{"formula": "huntite-type LaFe3B4O12", "xc": "LDA", "remark": "not the ground state", "calculated band-gap energy [eV]": 0.59}
{"formula": "CdMn3Te4", "sg": "P-3m1, No. 164", "case": "at a pressure of 6 GPa", "xc": "PBE", "atomic volume [Å3/atom]": 22.4}
{"formula": "ordered CdTe0.25S0.75", "sg": "P-43m, No. 215", "case": "uniaxial strain ε = +0.8% along [111]", "xc": "PET-MAD-S 1.6+D3(BJ) (machine-learned potential)", "atomic volume [Å3/atom]": 27.2}
{"formula": "CaHfFe4", "sg": "P-6m2, No. 187", "case": "without spin polarization", "xc": "PBE", "remark": "doubtful", "atomic volume [Å3/atom]": 14.1}
{"formula": "PbSiGe2", "sg": "P-4m2, No. 115", "case": "ε = -3% along [110], all other strain components zero", "xc": "PBEsol", "density of states N(E) averaged over approximately E_F ± 0.4 eV [states/eV per atom]": 0.151, "E(ε) − E(0) [meV per atom]": 6.780, "applied uniaxial stress (σ > 0 for tension) [GPa]": -2.699}
{"formula": "Pb2SnHf3O9", "sg": "P-3m1, No. 164", "xc": "r2SCAN+rVV10", "average electron effective mass [m0]": 0.28}
{"formula": "NiRu", "sg": "P4/mmm, No. 123", "case": "constrained to the NiFe lattice", "xc": "PBEsol", "single-crystal elastic constant C13 [GPa]": 371.0, "single-crystal elastic constant C33 [GPa]": 564.9, "single-crystal elastic constant C44 [GPa]": 273.5, "max. atomic spin moment m_s [Bohr magnetons]": 0.000, "isotropic Poisson ratio (VRH)": 0.319, "speed of sound (longitudinal, polycrystalline) [km/s]": 7.542}
{"formula": "Cu2CdHfO4", "sg": "P4mm, No. 99", "xc": "rVV10", "ΔH_f [eV/atom]": -1.31}
{"formula": "MnCoNi", "sg": "P3m1, No. 156", "case": "ε_biax = +3% in the (0001) plane", "xc": "LDA", "net magnetic moment μ [μB per atom]": 0.00}
{"formula": "GaNbS4", "sg": "P2/m", "case": "-1.5% biaxial strain in the (100) plane, other dimensions held", "xc": "PBE+D3(BJ)", "E(ε) − E(0) [meV per atom]": 5.243, "⟨σ_∥⟩ (tension positive) [GPa]": -2.615}
{"formula": "K2Te", "sg": "Fm-3m", "xc": "r2SCAN+D3(BJ)", "average electron effective mass [m0]": 0.31}
{"formula": "FeSe2", "sg": "P63/mmc, No. 194", "xc": "PBE+D3(BJ)", "isotropic Poisson ratio (VRH)": 0.291}
{"formula": "Hf2Ti5N7", "sg": "C2/m, No. 12", "case": "C2/m atomic arrangement with 52% mixed pairs", "xc": "r2SCAN", "atomic volume [Å3/atom]": 10.2}
{"formula": "Mo2IrCo", "sg": "P3m1, No. 156", "xc": "LDA", "net magnetic moment μ [μB per atom]": 0.14}
{"formula": "NbSeTe", "sg": "P-3m1", "xc": "RPBE", "density of states N(E) averaged over approximately E_F ± 0.2 eV [states/eV per atom]": 0.991}
{"formula": "MgCu5O6", "sg": "Cm, No. 8", "xc": "MACE-MPA-0 (machine-learned potential)", "lowest ω_opt(Γ) (< 0 if imaginary) [1/cm]": 51.54}
{"formula": "NbWV2O8", "sg": "Pmmm, No. 47", "xc": "PBE", "density of states N(E) averaged over approximately E_F ± 0.4 eV [states/eV per atom]": 0.480, "spin polarization ratio near the Fermi energy [%]": 58.91, "max. atomic spin moment m_s [Bohr magnetons]": 1.702}
{"formula": "InGaAl4P6", "sg": "C222", "case": "-0.75% uniaxial strain along [010]", "xc": "HSE06@PBE", "calculated band-gap energy [eV]": 2.28}
{"formula": "Nb3WO8", "sg": "Cmmm, No. 65", "xc": "r2SCAN+rVV10", "density of states N(E) averaged over approximately E_F ± 0.4 eV [states/eV per atom]": 0.423}
{"formula": "SiGe", "sg": "P63/mmc", "xc": "r2SCAN", "remark": "doubtful: it includes the strain energy of another functional's geometry", "relative total energy (Pm phase taken as zero) [meV per atom]": 448.0}
{"formula": "AuHg3", "sg": "Pm-3n", "xc": "r2SCAN", "remark": "doubtful", "density of states N(E) averaged over approximately E_F ± 0.2 eV [states/eV per atom]": 0.315}
{"formula": "K4SnO4", "sg": "P-1", "case": "-1.5% biaxial strain in the (001) plane", "xc": "MACE-MPA-0 (machine-learned potential)", "atomic volume [Å3/atom]": 20.8, "expt.": "unstrained K4SnO4 (P-1): volume = 19.83 Å³/atom (diffraction)"}
{"formula": "Mg2Cu", "sg": "P6222, No. 180", "xc": "PBEsol", "ρ [g cm⁻³]": 3.520, "mean nearest-neighbor separation [Å]": 2.673, "a [Å]": 5.218, "lattice constant c [Å]": 13.46, "mean distance d_avg of the 10 nearest atoms from the Cu site [Å]": 2.686}
{"formula": "ordered Ta0.5Nb0.5As", "sg": "Imm2, No. 44", "case": "ε_biax = +2.4% in the (100) plane", "xc": "PBEsol", "calculated band-gap energy [eV]": 0.00}